Calculated properties

YHfSnN3 [P3m1] by r2SCAN+rVV10 => atomic volume 14.8 Å³ per atom
CdBiLiGeTe4 [Pmmm, #47] by r2SCAN+rVV10 => atomic volume 28.2 Å³ per atom
BaSe [Cmcm, #63] by r2SCAN+rVV10 => atomic volume 32.0 Å³ per atom [measured: BaSe (Fm-3m): volume = 35.94 Å³/atom (diffraction)]
Zr2CO2 [P-3m1, #164] by r2SCAN+rVV10 => atomic volume 11.8 Å³ per atom